When Zn substituting for Si (site 2 of 2) in SiO2 [P212121] (1 in 8) is calculated with GGA-PBEsol, the a is 7.152 Å, the b-axis lattice constant is 7.287 Å, the c-axis lattice parameter is 7.150 Å, the doped-site bond distance d$_{avg}$, averaged over the 4 nearest neighbours is 1.879 Å and the volumetric strain based on volume per atom is 4.907 %. When monoclinic In$_2$TeS [Cm, No. 8] is calculated with r²SCAN+D3(BJ), the a is 7.116 Å, the b-axis lattice constant is 4.110 Å, the c-axis lattice parameter is 8.832 Å, the volumetric mass density is 5.196 g/cm3, the average nearest-neighbour interatomic distance is 2.688 Å and the average bond length from In to its 4 closest atoms is 2.714 Å. When triclinic polonium(II) sulfide [P1, No. 1] is calculated with GGA-PBEsol, the a is 4.043 Å, the b-axis lattice constant is 4.280 Å and the c-axis lattice parameter is 10.79 Å. We ran r2SCAN meta-GGA on orthorhombic SrH$_2$O$_2$ [Pnma, No. 62] and found that its a is 9.834 Å, its b-axis lattice constant is 3.916 Å and its c-axis lattice parameter is 6.040 Å. When a substitutional yttrium impurity at the uranium site (18-fold site) in hexagonal UCo$_4$B [P6/mmm, No. 191] (sublattice concentration 1/6) is calculated with GGA-PBEsol (remark: doubtful), the a is 4.807 Å, the c-axis lattice parameter is 6.847 Å, the doped-site bond distance d$_{avg}$, averaged over the 18 nearest neighbours is 2.821 Å and the volumetric strain based on volume per atom is 0.265 %. We ran r2SCAN meta-GGA on a substitutional bismuth impurity at the tin site in hexagonal Ba$_4$CaAl$_5$Sn [P-6m2, No. 187] (sublattice concentration 1/4) and found that its a is 5.960 Å, its c-axis lattice parameter is 11.01 Å, its doped-site bond distance d$_{avg}$, averaged over the 5 nearest neighbours is 3.540 Å and its volumetric strain based on volume per atom is 0.122 %. When a substitutional germanium impurity at the tantalum site in beta-trilithium tantalate [C2/c, No. 15] (sublattice concentration 1/4) is calculated with HSE06 hybrid DFT, the a is 8.468 Å, the b-axis lattice constant is 8.413 Å, the c-axis lattice parameter is 9.277 Å, the doped-site bond distance d$_{avg}$, averaged over the 6 nearest neighbours is 1.894 Å and the volumetric strain based on volume per atom is -1.180 %. We ran r2SCAN meta-GGA on rock-salt strontium polonide and found that its a is 6.857 Å. In experiments on it, a = 6.796 Å (diffraction). We ran r2SCAN meta-GGA on a substitutional gallium impurity at the cadmium site in tetragonal MgCdSi$_2$P$_4$ [I-4, No. 82] (sublattice concentration 1/4) and found that its a is 5.691 Å, its c-axis lattice parameter is 10.24 Å, its doped-site bond distance d$_{avg}$, averaged over the 4 nearest neighbours is 2.441 Å and its volumetric strain based on volume per atom is -1.241 %. We ran r2SCAN meta-GGA on Ga substituting for Ru in Ru2B3 [P63/mmc] (3.57% Ga) and found that its a is 2.914 Å, its c-axis lattice parameter is 12.77 Å, its doped-site bond distance d$_{avg}$, averaged over the 7 nearest neighbours is 2.262 Å and its volumetric strain based on volume per atom is 0.370 %. When a (100)-oriented slab of Y$_2$Ni$_2$Sn (film thickness ~7 Å, plane indexed on the ordered lattice) is calculated with GGA-PBEsol, the a is 3.620 Å, the b-axis lattice constant is 7.269 Å, the average nearest-neighbour interatomic distance is 2.599 Å and the out-of-plane distance between the outermost atoms is 5.926 Å. When Ag2BiInS4 [Pmn21] is calculated with r2SCAN meta-GGA, the a is 9.198 Å, the b-axis lattice constant is 6.853 Å and the c-axis lattice parameter is 6.530 Å. We ran r2SCAN meta-GGA on orthorhombic CsRbHgSn [Amm2, No. 38] and found that its a is 7.128 Å, its b-axis lattice constant is 11.76 Å and its c-axis lattice parameter is 8.489 Å. We ran r2SCAN meta-GGA on a substitutional iron impurity at the germanium site in trigonal Sr$_3$Ga$_3$Ge$_2$TaO$_{14}$ [P321, No. 150] (sublattice concentration 1/4) and found that its a is 8.442 Å, its c-axis lattice parameter is 5.085 Å, its doped-site bond distance d$_{avg}$, averaged over the 4 nearest neighbours is 1.779 Å and its volumetric strain based on volume per atom is 0.455 %. When cubic Ti$_2$Co$_6$B [Fm-3m, No. 225] is calculated with r2SCAN meta-GGA (remark: doubtful), the a is 7.291 Å, the volumetric mass density is 7.886 g/cm3, the average nearest-neighbour interatomic distance is 2.058 Å and the shortest interatomic contact is 1.909 Å. We ran r2SCAN meta-GGA on a substitutional selenium impurity at the sulfur site in a sheet of hafnium(IV) sulfide (sublattice concentration 1/24) and found that its a is 3.644 Å, its out-of-plane distance between the outermost atoms is 3.067 Å, its doped-site bond distance d$_{avg}$, averaged over the 3 nearest neighbours is 2.672 Å and its relative variation of the area per atom is 0.274 %. We ran HSE06 hybrid DFT on K3H2GeNO3 [P-1] and found that its a is 6.408 Å, its b-axis lattice constant is 6.728 Å and its c-axis lattice parameter is 7.222 Å. When a substitutional indium impurity at the bismuth site (site 2 of 3) in trigonal Bi$_3$Te$_2$Se [P-3m1, No. 164] (sublattice concentration 1/18) is calculated with r²SCAN+rVV10, the a is 4.333 Å, the c-axis lattice parameter is 24.40 Å, the doped-site bond distance d$_{avg}$, averaged over the 6 nearest neighbours is 2.942 Å and the volumetric strain based on volume per atom is -0.699 %. When monoclinic Ba$_2$ThCu$_2$S$_5$ [C2/m, No. 12] is calculated with r2SCAN meta-GGA, the a is 13.66 Å, the b-axis lattice constant is 4.128 Å and the c-axis lattice parameter is 9.439 Å. Experimentally, it has a = 13.562, b = 4.116, c = 9.355 Å (100 K, X-ray diffraction, on the paper's own axes). When a substitutional antimony impurity at the silicon site in hexagonal Y$_2$PtSi$_3$ [P6/mmm, No. 191] (sublattice concentration 1/12) is calculated with r2SCAN meta-GGA, the a is 8.174 Å, the c-axis lattice parameter is 4.144 Å, the doped-site bond distance d$_{avg}$, averaged over the 3 nearest neighbours is 2.525 Å and the volumetric strain based on volume per atom is 2.554 %. When monoclinic Cd$_2$HgZn$_3$Te$_6$ [Pm, No. 6] is calculated with r2SCAN meta-GGA, the a is 7.783 Å, the b-axis lattice constant is 4.468 Å and the c-axis lattice parameter is 10.96 Å. When K substituting for Cs in CsHO [Pnma] (1 in 16) is calculated with HSE06 hybrid DFT, the a is 4.492 Å, the b-axis lattice constant is 4.380 Å, the c-axis lattice parameter is 11.67 Å, the doped-site bond distance d$_{avg}$, averaged over the 11 nearest neighbours is 3.089 Å and the volumetric strain based on volume per atom is -1.229 %. We ran r2SCAN meta-GGA on Cu substituting for Sn in Tl2CdSnCl6 [R3] (1 in 4) and found that its a is 7.369 Å, its c-axis lattice parameter is 18.17 Å, its doped-site bond distance d$_{avg}$, averaged over the 6 nearest neighbours is 2.917 Å and its volumetric strain based on volume per atom is -4.963 %. We ran HSE06 hybrid DFT on Rb2MgCdF6 [P4/mmm] and found that its a is 5.997 Å and its c-axis lattice parameter is 4.312 Å. We ran GGA-PBEsol on tetragonal Pt$_4$NiAg [P4/mmm, No. 123] and found that its a is 2.738 Å, its c-axis lattice parameter is 11.61 Å, its volumetric mass density is 18.06 g/cm3, its average nearest-neighbour interatomic distance is 2.660 Å and its shortest interatomic contact is 2.582 Å. We ran HSE06 hybrid DFT on a substitutional nitrogen impurity at the carbon site (3-fold site) in monoclinic ZnC$_4$H$_4$O$_4$ [C2, No. 5] (sublattice concentration 1/16) and found that its a is 7.551 Å, its b-axis lattice constant is 6.291 Å, its c-axis lattice parameter is 6.393 Å, its doped-site bond distance d$_{avg}$, averaged over the 2 nearest neighbours is 1.299 Å and its volumetric strain based on volume per atom is -0.648 %. When gold on a lattice site in hexagonal diamond elemental silicon (sublattice concentration 1/48) is calculated with r2SCAN meta-GGA, the a is 3.818 Å, the c-axis lattice parameter is 6.395 Å, the doped-site bond distance d$_{avg}$, averaged over the 4 nearest neighbours is 2.404 Å and the volumetric strain based on volume per atom is 0.135 %. When a substitutional lithium impurity at the silicon site in 2H-carborundum [P6$_3$mc, No. 186] (sublattice concentration 1/36) is calculated with r2SCAN meta-GGA, the a is 3.083 Å, the c-axis lattice parameter is 5.058 Å, the doped-site bond distance d$_{avg}$, averaged over the 4 nearest neighbours is 2.093 Å and the volumetric strain based on volume per atom is 0.690 %. When a substitutional lead impurity at the lithium site in hexagonal lithium manganese borate (sublattice concentration 1/6) is calculated with r2SCAN meta-GGA (remark: not the ground state), the a is 8.401 Å, the c-axis lattice parameter is 3.180 Å, the doped-site bond distance d$_{avg}$, averaged over the 4 nearest neighbours is 2.505 Å and the volumetric strain based on volume per atom is 7.601 %. When rhombohedral Pt$_6$Zn$_8$Al [R-3, No. 148] is calculated with r2SCAN meta-GGA, the a is 7.321 Å and the c-axis lattice parameter is 15.53 Å. When a substitutional selenium impurity at the antimony site (site 2 of 4) in triclinic GaAl$_2$PSb$_2$ [P1, No. 1] (sublattice concentration 1/8) is calculated with r2SCAN meta-GGA, the a is 4.201 Å, the b-axis lattice constant is 7.224 Å, the c-axis lattice parameter is 11.00 Å, the doped-site bond distance d$_{avg}$, averaged over the 4 nearest neighbours is 2.589 Å and the volumetric strain based on volume per atom is -1.414 %. When a substitutional indium impurity at the mercury site in CsCl-type CaHg [Pm-3m, No. 221] (sublattice concentration 1/16) is calculated with r2SCAN meta-GGA, the a is 3.766 Å, the doped-site bond distance d$_{avg}$, averaged over the 8 nearest neighbours is 3.297 Å and the volumetric strain based on volume per atom is 0.512 %.